Calculated properties

1. AlSiTe3 (R-3): r²SCAN bulk modulus B0 22 GPa
2. TaAs(105) (I41md): r²SCAN specific surface energy 2.08 J/m²
3. K2Fe5Se5 (I4/m): r²SCAN cell volume per atom 22.8 Å³ per atom
4. Sr2Cu2CoO2S2 (I4/mmm): r²SCAN magnetic moment per atom 0.00 μ_B/atom
5. MgS (F-43m): r²SCAN+rVV10 ΔEf -1.64 eV/atom [lab value: MgS (Fm-3m): formation enthalpy -1.8 eV/atom (298 K)]
6. CdFe(SO4)2 (C2/m): r²SCAN+U G-modulus 35 GPa, elastic modulus (E) 90 GPa
7. MoAlGe (P3212): r²SCAN G-modulus 121 GPa, elastic modulus (E) 296 GPa
8. CoNiSi (Pnma), (013) surface: r²SCAN specific surface energy 1.98 J/m²
9. Gd3CuO6 (R-3): r²SCAN+U (remark: the magnetic order is undecided) magnetic moment per atom 1.90 μ_B/atom
10. wolframite-type ScTaO4 (P2/c): r²SCAN crystal density 6.89 g/cm³, E_hull (compound itself excluded from the hull) -72 meV atom⁻¹, cohesive energy 7.35 eV/atom
11. BaYCuTe3 (Cmcm): HSE calculated band gap Eg 1.18 eV
12. ilmenite KSbO3: r²SCAN+rVV10 magnetic moment per atom 0.00 μ_B/atom
13. ReNi(100) (P4/mmm): r²SCAN work function Φ 4.83 eV
14. Tl2SnF6 (P-3m1): r²SCAN+rVV10 cell volume per atom 16.3 Å³ per atom
15. V3CSb (Cmcm): r²SCAN bulk modulus B0 125 GPa
16. GeSe (R-3m): r²SCAN+rVV10 bulk modulus B0 33 GPa [lab value: GeSe (Pnma): bulk modulus 37.9 GPa]
17. FeCo6Ga5 (Cmmm): r²SCAN ΔEf -0.19 eV/atom
18. Mg2FePtO6 (R3): HSE maximum local magnetic moment 3.39 Bohr magnetons, magnetisation μ0M 0.00 T, lowest energy among non-FM spin configurations, referenced to FM -1 meV per magnetic atom
19. Ca2RuIrO6 (P21/c): r²SCAN (remark: the magnetic order is undecided) maximum local magnetic moment 1.32 Bohr magnetons, magnetisation μ0M 0.31 T, absolute DOS spin polarization at EF 96 %, lowest energy among non-FM spin configurations, referenced to FM 3 meV per magnetic atom
20. MnSn4 (I4/mmm): r²SCAN+rVV10 magnetic moment per atom 0.70 μ_B/atom
21. Sr2SnS4 (Ama2): HSE calculated smallest valence-to-conduction band separation at the same k-point 3.60 eV
22. Cd2OS (Pna21), light: lamp, lifetime: 1, gap: HSE06, bands: semilocal, shift: 0.43: a photovoltaic cell's simulation (drift-diffusion from r²SCAN+U and HSE06, with an input set by hand) (remark: with an input set by hand) power conversion efficiency under lamp illumination 16.0 %, Voc (lamp illumination) 1.09 V, Isc per watt of incident lamp light 185 mA/W, fill factor under lamp illumination 79 %
23. Bi2SbTe3 (P-3m1): HSE06+D3 HSE06 bulk modulus 47 GPa, HSE06 shear modulus G 29 GPa, Young's modulus calculated with HSE06 71.8 GPa
24. Y3Co3Ru (Cmcm): r²SCAN magnetic moment per atom 0.00 μ_B/atom